{"compound": "ordered Zr0.5Ti0.5CuSi2", "space_group": "P4mm, No. 99", "system": "V_Ti⁰ defect, 32-atom supercell, elemental reference states", "method": "HSE06", "remark": "doubtful: it includes the strain energy of another functional's geometry", "E_form [eV]": 4.0}
{"compound": "As2ScTi3", "space_group": "I4mm, No. 107", "method": "GGA-PBEsol", "average DOS within approximately ±0.4 eV of the Fermi level [states/eV per atom]": 0.793}
{"compound": "GeTaTe4", "space_group": "Cmc2_1, No. 36", "system": "freestanding sheet, number of layers: 1", "method": "MS-PBEl", "remark": "doubtful", "average DOS within approximately ±0.2 eV of the Fermi level [states/eV per atom]": 0.449}
{"compound": "NTa2Zr", "space_group": "P4/nmm, No. 129", "system": "B_N defect, 1 of 8 replaced", "method": "r²SCAN", "a [angstrom]": 3.331, "c lattice constant [angstrom]": 11.22, "mean distance between the dopant and its 6 nearest neighbours [angstrom]": 2.323, "change in average atomic volume [%]": 1.039}
{"compound": "NiPd2Sc4Zn", "space_group": "R-3m, No. 166", "system": "Sc_Zn⁰ defect, 32-atom simulation cell", "method": "r²SCAN", "average DOS within approximately ±0.4 eV of the Fermi level [states/eV per atom]": 0.762}
{"compound": "ordered In0.25Ga0.25Al0.5N", "space_group": "I-4, No. 82", "system": "Zn_Al defect (site 1 of 2), 1 of 8 replaced", "method": "GGA-PBEsol", "remark": "doubtful", "total spin magnetic moment of the cell [μB]": 0.332, "maximum atom-resolved spin moment [μB]": 0.054}
{"compound": "Ca2In3", "space_group": "Fdd2", "system": "Mg substituting for In (site 1 of 2), 1 in 18", "method": "vdW-DF-cx", "remark": "doubtful: it includes the strain energy of another functional's geometry", "substitutional energy [eV]": 0.6}
{"compound": "cubic Hf3N4", "system": "V_N⁰ defect, 28-atom simulation cell", "method": "r²SCAN", "computed maximum gap around the Fermi energy [eV]": 0.964, "computed energy of the lowest unoccupied state relative to the highest occupied state [eV]": 0.000, "measured": "undoped Hf3N4 (I-43d): band gap = 1.8 eV (at an unstated temperature, by x-ray absorption and emission)"}